Computed values

## thallium(I) orthoborate in No. 176
DFT-PBE results
volume: 21 Å³ per atom
experimental value: volume 20.09 Å³/atom (diffraction)

## BaMn3O4 in No. 12
r2SCAN+U results
volume: 16 Å³ per atom

## EuInPt2 in No. 36
DFT-PBE results
volume: 21 Å³ per atom

## chromium(III) oxychloride in No. 59
r2SCAN+U results
volume: 17 Å³ per atom

## F3K2NSr2 in No. 166
r2SCAN+rVV10 results
volume: 18 Å³ per atom

## CsAgCdH4 in F-43m
DFT (r2SCAN) results
volume: 22 Å³ per atom

## Cu2FeS6 in Pnnm
DFT-PBE results
volume: 16 Å³ per atom

## Cr3HN2 in No. 166
DFT-PBE results
volume: 8 Å³ per atom

## MgMn2N2 in C2/m
DFT (r2SCAN) results
volume: 10 Å³ per atom

## CeRuPb in P4/nmm
DFT (r2SCAN) results
volume: 24 Å³ per atom

## Li3S5ScZn2 in No. 156
DFT (r2SCAN) results
volume: 18 Å³ per atom

## As2F2GeO4 in No. 15
DFT-PBE results
volume: 20 Å³ per atom